CsYTe3O8 (R-3) / r2SCAN+D4 / lattice constant a 7.306 Å / unit-cell parameter c 28.960 Å; vs experiment: a = 7.377, c = 28.933 Å (298 K, diffraction)
L12 scandium trialuminide / rev-vdW-DF2 / enthalpy of formation -0.48 eV atom⁻¹; vs experiment: formation enthalpy -174 kJ/mol (L12 ordered cubic, 300 K)
PrNi5 (P6/mmm) / RPBE / longitudinal wave velocity v_l 5.01 km/s / transverse elastic wave velocity 2.68 km/s / characteristic Debye temperature Θ 363 K; vs experiment: Debye temperature 334 K (calorimetric)
Bi4Si3O12 (I-43d) / r2SCAN0 / rigidity modulus μ of the isotropic aggregate 58.5 GPa / effective isotropic Young modulus Y 135 GPa / isotropic Poisson ratio ν 0.153 / single-crystal elastic constant C11 146 GPa / single-crystal elastic constant C12 24.2 GPa / single-crystal elastic constant C13 24.2 GPa
c-boron arsenide / SCAN / mean atomic volume 13.6 Å3/atom; vs experiment: volume 13.63 Å³/atom (diffraction)
A15 Nb3Ge (Pm-3n) / optB88-vdW / lattice constant a 5.157 Å; vs experiment: a = 5.174 Å (β-W, arc-melted, annealed)
B1 sodium hydride / vdW-DF-cx / enthalpy of formation -0.24 eV atom⁻¹; vs experiment: formation enthalpy -56.44 kJ/mol (298 K)
chalcopyrite lithium indium telluride / B3LYP / computed min. direct gap 2.40 eV; vs experiment: band gap 1.46 eV (chalcopyrite)
AgBiP2S6 (P-1) / r2SCANh / enthalpy of formation -0.35 eV atom⁻¹
Co3Al2Si3O12 (Ia-3d) / LDA / rigidity modulus μ of the isotropic aggregate 92.3 GPa / effective isotropic Young modulus Y 239 GPa / isotropic Poisson ratio ν 0.297 / single-crystal elastic constant C11 324 GPa / single-crystal elastic constant C12 134 GPa / single-crystal elastic constant C13 134 GPa
trigonal lithium hexafluorozirconate / BLYP / computed min. direct gap 6.73 eV
CeOs4P12 (Im-3) / BEEF-vdW / enthalpy of formation -0.59 eV atom⁻¹
corundum-type Co4Nb2O9 / r2SCAN+rVV10 / binding energy per atom relative to free atoms 5.94 eV atom⁻¹
orthorhombic zinc monoarsenide / SCAN / enthalpy of formation -0.15 eV atom⁻¹
La3LuSe6 (Pnnm), using the r2SCAN-rVV10 relaxed structure / HSE06 / computed energy gap 1.00 eV; vs experiment: band gap 1.26 eV (powder, diffuse reflectance)
strontium thiogallate (Fddd), using the r²SCAN-relaxed structure / LC-ωPBE / computed min. direct gap 8.96 eV
tetragonal Nb5Ge3 / rev-vdW-DF2 / enthalpy of formation -0.49 eV atom⁻¹
sodium beta-alumina (P63/mmc) / r2SCAN+D4 / lattice constant a 5.584 Å / unit-cell parameter c 22.527 Å; vs experiment: a = 5.595, c = 22.49 Å (β-alumina)
antifluorite magnesium germanide (Fm-3m) / OFR2 / lattice constant a 6.314 Å; vs experiment: a = 6.393 Å (300 K)
Li2CdGeS4 (Pmn21) / HSE06+D3 / lattice constant a 7.671 Å / b 6.692 Å / unit-cell parameter c 6.297 Å; vs experiment: a = 7.737, b = 6.85, c = 6.369 Å (296 K, diffraction, on the paper's own axes)
SrMn2As2 (P-3m1) / HSEsol / computed energy gap 0.96 eV
manganese metasilicate clinopyroxene / MS2 / enthalpy of formation -2.33 eV atom⁻¹; vs experiment: MnSiO3 (P-1): formation enthalpy -315.7 kcal/mol (298 K, crystalline)
Tl2Hg3Se4 (C2/c) / HSE06, corrected for spin-orbit coupling / enthalpy of formation -0.33 eV atom⁻¹
rock-salt rubidium iodide (Fm-3m) / BLYP / zone-centre transverse optical phonon frequency 57.5 cm⁻¹; vs experiment: zone-centre TO phonon 74.3 cm⁻¹ (table mostly at 300 K)